DFT results

| crystal | symmetry | case | lab value | method | remark | result |
|---|---|---|---|---|---|---|
| (100)-oriented TaNbAsP surface | Imm2, orthorhombic | 5.0 Å thin film | - | PBE | doubtful: it includes the strain energy of another functional's geometry | specific surface energy 2.4 J m-2 |
| wurtzite HgSe | P63mc | - | HgSe (F-43m): volume = 27.98 Å³/atom (diffraction) | PET-MAD-S 1.6+D3(BJ) (machine-learned potential) | - | volume per atom 29 Å^3/atom |
| WAl4 | I4/m, tetragonal | - | - | PBE | - | volume per atom 15 Å^3/atom |
| lanthanum orthotantalate (LaTaO4) | I-4m2, tetragonal | (100) surface, 8.0 Å thin film | - | PBEsol | - | calculated band gap Eg 3.5 eV |
| AlInNAs | P3m1, trigonal | - | - | RPBE | doubtful: it includes the strain energy of another functional's geometry | ΔH_mix relative to Al2NAs (P3m1) and In2NAs (P3m1) -73.94 meV/atom |
| NbWS2Se2 | P3m1 | Mo substituting for W, 1 in 4 | - | rev-vdW-DF2 | - | cell length a 3.310 angstrom; unit cell dimension c 12.56 angstrom; average distance from the impurity site to the 6 nearest atoms 2.496 angstrom; ΔV_atom/V_atom -0.028 % |
| (11-20)-oriented HfZrCN surface | P3m1, trigonal | 9.6 Å thin film | - | PBE | doubtful: it includes the strain energy of another functional's geometry | specific surface energy 2.8 J m-2 |
| BiSbTe3 | - | ultrathin sheet | - | PBEsol | - | E_vac − E_VBM 5.2 eV |
| Y2Se3 | R-3m | sheet, 3 layers | - | PBE+D3(BJ) | - | electron affinity χ 4.7 eV |
| (11-20)-oriented Ga2AlP3 surface | P3m1, trigonal | 3.9 Å thin film | - | PBEsol | doubtful: it includes the strain energy of another functional's geometry | specific surface energy 0.7 J m-2 |
| (001)-oriented orthorhombic strontium zirconium trioxide surface | Pnma, orthorhombic | 8.6 Å thin film | - | MACE-MPA-0 (machine-learned potential) | - | specific surface energy 1.1 J m-2 |
| (010)-oriented cotunnite-type plumbous fluoride surface | - | 3.9 Å thin film | - | r²SCAN | - | specific surface energy 0.3 J m-2 |
| r-boron nitride | R3m, rhombohedral | - | BN (F-43m): volume = 5.91 Å³/atom (diffraction) | rev-vdW-DF2 | - | volume per atom 9 Å^3/atom |
| ordered Sn0.5Si0.5O2 | C2, monoclinic | - | - | PBEsol | - | electron effective mass m* 0.62 m_e |
| zinc silicon nitride (ZnSiN2) | R3m, rhombohedral | - | - | PET-OMAD-S (machine-learned potential) | - | min. optical phonon freq. at Γ (imag. as negative) 179.2 cm⁻¹ |
| ScGaAlN3 | P3m1, trigonal | neutral N self-interstitial (N_{i}), 36-atom host supercell | - | PBE | - | cell spin magnetic moment 1 μB; highest spin magnetic moment among all atomic sites 0.388 μB |
| CdCl2-type nickelous chloride | - | ultrathin sheet, 2L | - | PBE+D2 | - | E_vac − E_VBM 6.5 eV |
| Sb2SeTe2 | C2/m, monoclinic | - | Sb2SeTe2 (alloy, R-3m): band gap = 0.42 eV (98 K, FTIR) | PBE | doubtful: the gap is so narrow that the bands may be crossed or inverted | calculated direct gap Eg,dir 0.082 eV |
| (010)-oriented ordered ThSi0.5Ge0.5 surface | Pmc21, orthorhombic | 17.6 Å thin film | - | r²SCAN | - | specific surface energy 1.5 J m-2 |
| (11-20)-oriented BeCdHgSe3 surface | P3m1, trigonal | 4.1 Å thin film | - | HSE06 | - | E_vac − E_VBM 6.5 eV |
| gallium monophosphide (GaP) | - | film, in (110) orientation,, approximately 12 Å thick | - | HSE06@PBE | - | electron affinity χ 3.9 eV |
| In4NPAs2 | P1, triclinic | neutral O interstitial defect (O_{i}), 32-atom host supercell | - | PBE | - | largest host-atom relaxation distance 0.489 angstrom |
| TaNbO5 | Pm, monoclinic | Ta-site Zr (ZrTa), 1/4 substitution | - | PBE | doubtful | cell spin magnetic moment 0.250 μB; highest spin magnetic moment among all atomic sites 0.024 μB |
| Cs4Sb3P3 | Cm | - | - | PBE | - | electron effective mass m* 0.69 m_e |
| Sr2SnSbP2 | P4mm, tetragonal | - | - | PET-OMat-S (machine-learned potential) | - | elastic stiffness constant C44 14.82 GPa |
| (100)-oriented NbCo2SbS2 surface | Pmn21, orthorhombic | 7.2 Å thin film | - | PBEsol | - | specific surface energy 0.2 J m-2 |
| copper germanium telluride (Cu2GeTe3) | Imm2, orthorhombic | (100) surface, 6.4 Å thin film | - | r²SCAN | doubtful: it includes the strain energy of another functional's geometry | specific surface energy 0.4 J m-2 |
| tantalum(IV) carbide (TaC) | P63mc, hexagonal | (10-10) surface, 11.8 Å thin film | TaC (phase not stated): mean surface energy = 1.29 J/m² (1373 K) | PBEsol | - | specific surface energy 2.3 J m-2 |
| (100)-oriented VCoSi surface | Pnma, orthorhombic | 11.8 Å thin film | - | RPBE | doubtful: it includes the strain energy of another functional's geometry | specific surface energy 3.0 J m-2 |
| Y4Al2SnPbSi4 | P-1, triclinic | - | - | MACE-MPA-0 (machine-learned potential) | - | volume per atom 22 Å^3/atom |
| (110)-oriented YAuPb surface | F-43m, cubic | 14.3 Å thin film | - | r²SCAN | - | D(E) averaged from about 0.2 eV below to about 0.2 eV above EF 0.306 states/eV per atom |
| KRbWCl6 | F-43m, cubic | - | - | MS2 | - | D(E) averaged from about 0.4 eV below to about 0.4 eV above EF 0.827 states/eV per atom |